tetragonal ScPO4 in #82, +2.4% biaxial strain in the (001) plane, other dimensions held by HSEsol => theoretical band gap 6.66 eV [measured: unstrained ScPO4 (I41/amd): optical gap 7.0 eV (single crystal, excitonic)]
MnZn3 in P4/mmm, +0.8% biaxial strain in the (001) plane by DFT-LDA => theoretical band gap 0.00 eV